Li5Tl (F-43m) | DFT (r2SCAN) | volume: 18.6 Å³/atom
BaMg (No. 221) | DFT (r2SCAN) | volume: 42.0 Å³/atom
Cs2LuAlO4 (I-4) | DFT (r2SCAN) | density: 5.58 g/cm³ | energy above competing phases: 21 meV/atom | cohesive energy: 5.38 eV/atom
NaLa2IrO6 (P21/c) | DFT (r2SCAN) | volume: 13.4 Å³/atom; vs expt.: volume = 13.35 Å³/atom (diffraction)
SrMnGe (P4/nmm) | DFT (PBE) | computed band gap: 0.00 eV
Ba$_2$CuPdO$_4$ (No. 51) | r2SCAN+rVV10 | density: 6.31 g/cm³ | energy above competing phases: 46 meV/atom | cohesive energy: 4.90 eV/atom
CsCl-type NiBe | DFT (PBEsol) | volume: 8.6 Å³/atom
Li$_3$Zn$_2$Sn$_4$ (No. 194) | DFT (PBE) | net moment: 0.00 μB/atom
MgB$_2$O$_4$ (No. 14) | PBE0 | computed least direct gap: 7.69 eV | density: 2.85 g/cm³ | energy above competing phases: 73 meV/atom
NiFe$_2$TiO$_6$ (No. 148) | r2SCAN+rVV10 | computed band gap: 1.39 eV
gillespite II (BaFeSi$_4$O$_{10}$) | r2SCAN+U (remark: the magnetic order is undecided) | largest atomic moment: 3.39 μB | magnetisation: 0.21 T | lead of parallel spins over the best other order: 0.0 meV per magnetic atom
LaFe4P12 (Im-3) | DFT (r2SCAN) | volume: 14.0 Å³/atom; vs expt.: volume = 14.13 Å³/atom (diffraction)
ThP$_2$ (No. 62) | DFT (r2SCAN) | net moment: 0.00 μB/atom
RhAsS (No. 198) | r2SCAN+rVV10 | volume: 16.2 Å³/atom
NaB$_2$F$_7$ (No. 9) | DFT (PBE) | net moment: 0.00 μB/atom
Co$_5$Mn$_2$O$_8$ (No. 71) | r2SCAN+U | volume: 10.3 Å³/atom
CoSnF4 (C2/c) | r2SCAN+U | density: 5.22 g/cm³
NiPtAl$_3$ (No. 164) | DFT (r2SCAN) | density: 7.52 g/cm³ | energy above competing phases: 5 meV/atom | cohesive energy: 5.08 eV/atom
NaMgP (P4/nmm) | DFT (r2SCAN) | density: 2.04 g/cm³ | energy above competing phases: -100 meV/atom | cohesive energy: 2.82 eV/atom
Na$_2$HgGeSe$_4$ (No. 82) | DFT (r2SCAN) | net moment: 0.00 μB/atom
Rb$_3$Zr$_2$Cl$_9$ (No. 194) | r2SCAN+rVV10 | volume: 28.0 Å³/atom
CaAl$_2$O$_4$ (No. 15) | DFT (r2SCAN) | net moment: 0.00 μB/atom
TlCaZrF$_7$ (No. 63) | DD-r2SCANH with spin-orbit coupling | excess of the least direct gap over the band gap by DD-r2SCANH: 0.06 eV
CrMo$_2$O$_8$ (No. 12) | r2SCAN+U | energy of formation: -1.87 eV/atom